Crystal	Space group	observed	Method	Result
Co2FeSi	Fm-3m	ordered moment 2.6 μB (L2_1 full Heusler, for Fe, 300 K, XMCD at L2)	PBEsol+SOC	density of states within about 0.4 eV of the Fermi level 1.163 states/eV per atom; largest spin moment on one atom 2.649 μB; largest orbital moment on one atom, in size 0.068 μB
TiAlPt10P2	I4/mmm	-	LAK	density of states within about 0.4 eV of the Fermi level 0.410 states/eV per atom
MoW3Rh8	P-1, no. 2	-	BEEF-vdW	density of states within about 0.4 eV of the Fermi level 0.767 states/eV per atom
MoIr	Pnma	-	DFT (PBEsol)	density of states within about 0.4 eV of the Fermi level 0.774 states/eV per atom; energy relative to the Pmma structure 37.95 meV/atom